First-principles data

formula	symmetry	case	method	remark	computed band gap [eV]	measured
In3Al2GaSb6	C2/m	-	HSE06	-	0.00	-
TaPO5	P4/nmm, No. 129	-	HSE06	-	5.62	-
chalcopyrite CdSiAs2	-	-	HSE06	-	1.42	band gap 1.6 eV
Mg3Mn3Se4Te2	P3m1, No. 156	+2% equibiaxial strain in (0001)	HSE06	not the ground state	1.48	-
Cs4K2Rb2SeS3	Fmm2, No. 42	-	HISS	-	3.16	-
TiPt2Se5Te	Cm, No. 8	at p = 3 GPa	TPSS	-	0.00	-
Ca2SnTe3	P-3m1, No. 164	-	DD-r2SCANH	-	1.96	-
BeHgSn2As4	I-4, No. 82	-	HSE06	-	0.47	-
CsAgC2	P4/mmm, No. 123	-	DD-r2SCANH	-	4.68	-
HfAuGa	F-43m	-	r2SCAN	-	0.71	-
CdHgSe2	P-4m2, No. 115	-	HSE06	-	0.66	-
Cr2AlB	P63/mmc	+0.8% uniaxial strain along [11-20]	LDA	-	0.00	-
SnC5Si2	I-4, No. 82	-	r2SCAN+SOC	-	1.19	-
Al3PNSb	P3m1, No. 156	-	HSE06	-	0.00	-
stannite Cu2CdSnTe4	-	-	HISS	-	1.14	-
cubic vacancy-ordered double perovskite Rb2TeI6	-	at the lattice parameters of Cs2TeI6	LDA (VWN)	-	1.21	unstrained Rb2TeI6 (P4/mnc): optical gap 1.46 eV (300 K, diffuse reflectance)
In2PbBr2I2	C2/m, No. 12	-	M05	-	3.01	-
ZrHf2SSe5	P3m1	-	AK13	-	1.00	-
K2AgRhH6	P-3m1, No. 164	-	GW (G0W0 from HSE06)	-	4.45	-
orthorhombic ZrMo2O8	-	-1% uniaxial strain parallel to [010]	MGGAC	-	3.78	-
InGa3As4	Pmm2, No. 25	+0.5% equibiaxial strain in (010)	PBEsol	doubtful: the gap is so narrow that the bands may be crossed or inverted	0.05	In0.25Ga0.75As (alloy, F-43m): band gap 1.18 eV (film, strained on GaAs, optical measurement)
β-V2O5	-	-	HSEsol	-	2.84	V2O5 (Pmmn): band gap 2.24 eV (single crystal, semiconducting state)
K2AlH5	P4/mmm, No. 123	-	WC	-	2.27	-
CoSn2	Fm-3m, No. 225	+0.5% equibiaxial strain in (001)	SCAN+rVV10	-	0.00	-